Simulation summary

ThAl2Si2 [P-3m1] / DFT-r2SCAN / V/N: 21.0 Å3/atom
tetragonal BeAl₂GeAs₄ [#121] / DFT-r2SCAN / V/N: 21.4 Å3/atom
orthorhombic TiSn₃O₈ [#65] / DFT-r2SCAN / V/N: 11.7 Å3/atom
tetragonal Ca₂Be(SeO₄)F₄ [#119] / DFT-r2SCAN / V/N: 12.9 Å3/atom
TiPd4Zn3 [Im-3m] / DFT-r2SCAN / V/N: 14.4 Å3/atom
orthorhombic Ca₇Ag₂₄CuF₄₈ [#35] / DFT-r2SCAN / V/N: 15.8 Å3/atom
ScIn2Te4 [Cmmm] / DFT-r2SCAN / V/N: 32.0 Å3/atom
monoclinic ordered ZnBeSe₀.₅S₁.₅ [#4] / r²SCAN+rVV10 / V/N: 17.4 Å3/atom
orthorhombic LiB₆C [#38] / DFT-r2SCAN / V/N: 7.4 Å3/atom
tetragonal K₂LiCuTe₂ [#115] / HSE06+D3 / V/N: 26.0 Å3/atom
cubic CeTe₃O₈ [#206] / DFT-r2SCAN / V/N: 16.9 Å3/atom
triclinic ZnIn₁₀Al₈SiP₂₀ [#1] / r²SCAN+rVV10 / V/N: 22.6 Å3/atom
rhombohedral ScHfN [#160] / DFT (LDA) / V/N: 14.4 Å3/atom
spinel MnRh₂O₄ / r²SCAN+U / V/N: 11.5 Å3/atom
tetragonal NaBa₂Y₂Os₆Si₆ [#139] / DFT-r2SCAN / V/N: 21.8 Å3/atom
Sr2Nb2SiO7 [Pmc21] / DFT-r2SCAN / V/N: 13.6 Å3/atom
YNb27V26C54 [P-3m1] / DFT-PBEsol / V/N: 10.0 Å3/atom
Ba4Lu3HO7I2 [Cmcm] / DFT-r2SCAN / V/N: 20.9 Å3/atom
orthorhombic LaNb₇S₁₆ [#51] / r²SCAN+rVV10 / V/N: 20.6 Å3/atom
cubic NaSr₄B₃N₆ [#229] / r²SCAN+rVV10 / V/N: 15.1 Å3/atom; vs experimental value: volume = 15.48 Å³/atom (diffraction)
tetragonal YZnAsO [#129] / DFT-HSE06 / V/N: 17.3 Å3/atom
cubic KF [#225] / DFT-PBEsol / V/N: 18.7 Å3/atom; vs experimental value: volume = 19.11 Å³/atom (diffraction)
tetragonal La₆Sc₄Al₅BO₂₄ [#120] / DFT-HSE06 / V/N: 12.5 Å3/atom
Sc2As [I4/mmm] / DFT-r2SCAN / V/N: 19.9 Å3/atom